MACE-MPA-0 (machine-learned potential) run on orthorhombic Al5 As2 B2 P5 (Imm2) finished: bulk modulus = 92 GPa
DFT (PBEsol) run on cubic C4 Ta1 Ti3 (Pm-3m) finished: bulk modulus = 290 GPa
SevenNet-l3i5 (machine-learned potential) run on cubic Ti (Fd-3m) finished: bulk modulus = 75 GPa; vs observed: Ti (P63/mmc): bulk modulus 101.3 GPa (298 K, ultrasonic sound velocities)
DFT (PBEsol) run on rhombohedral Ca1 Ge1 O6 P2 (R-3) (remark: doubtful: the cell's symmetry or starting geometry may have kept it from a lower structure) finished: bulk modulus = 68 GPa
DFT (PBEsol) run on TaHf7 (I4/mmm), on the lattice of TaNb7 finished: bulk modulus = 194 GPa
HSE06 hybrid DFT run on Mg2Co3Ga (R-3m) (remark: doubtful) finished: bulk modulus = 91 GPa
PET-MAD-S 1.6 (machine-learned potential) run on InGaAlAs3 (P3m1) finished: bulk modulus = 62 GPa
SevenNet-0+D3(BJ) (machine-learned potential) run on LiHg2TlO4 (I-42m) (remark: doubtful: the cell is unstable against strain in DFT) finished: bulk modulus = 72 GPa
MACE-MPA-0 (machine-learned potential) run on rhombohedral Bi2 O6 Pb1 Zn1 (R3) finished: bulk modulus = 67 GPa
vdW-DF2 run on tetragonal Li3 O4 Sb1 (I4/mmm) finished: bulk modulus = 76 GPa
r2SCAN meta-GGA run on orthorhombic Ir1 Ni4 Ru1 Si6 (Pmm2) finished: bulk modulus = 208 GPa
PET-MAD-S 1.6+D3(BJ) (machine-learned potential) run on cubic As1 Ba1 K1 (F-43m), on the lattice of KBaSb finished: bulk modulus = 13 GPa
PET-OMat-S (machine-learned potential) run on monoclinic Au2 Li1 Mg1 Sc8 Zn4 (P2/m) finished: bulk modulus = 69 GPa
r²SCAN+rVV10 run on MnPtSe4 (C2/m) finished: bulk modulus = 38 GPa
PET-OMat-S+D3(BJ) (machine-learned potential) run on rhombohedral Br3 Si1 (R-3) finished: bulk modulus = 7 GPa
PET-OMAD-S (machine-learned potential) run on hexagonal Al1 Hf1 Ta1 (P63/mmc), on the lattice of TiTaAl finished: bulk modulus = 191 GPa
PET-OMat-S (machine-learned potential) run on monoclinic La3 Sn2 Zn4 (C2/m) finished: bulk modulus = 54 GPa
HSE06 hybrid DFT run on K2TeO2F4 (I4/m) finished: bulk modulus = 17 GPa
PET-OMat-S (machine-learned potential) run on orthorhombic Al1 Co1 Ir1 Ni1 (Pmmm) finished: bulk modulus = 203 GPa
r2SCAN meta-GGA run on orthorhombic Ru6 Ti5 W1 (Cmmm), on the lattice of WRu6Al5 finished: bulk modulus = 322 GPa
DFT (PBEsol) run on tetragonal Ca1 Pb1 S1 Se1 (P4mm) finished: bulk modulus = 56 GPa
DFT (PBEsol) run on PdCl2 (Pa-3) (remark: doubtful: the cell is unstable against strain in DFT) finished: bulk modulus = 86 GPa
PET-OMat-S (machine-learned potential) run on trigonal In1 Mg2 Y3 (P-3m1) finished: bulk modulus = 47 GPa
r2SCAN meta-GGA run on Sc2NiGa (P4/mmm) (remark: doubtful: differences from other cells or methods may come from unequal k-meshes, smearings or other settings) finished: bulk modulus = 99 GPa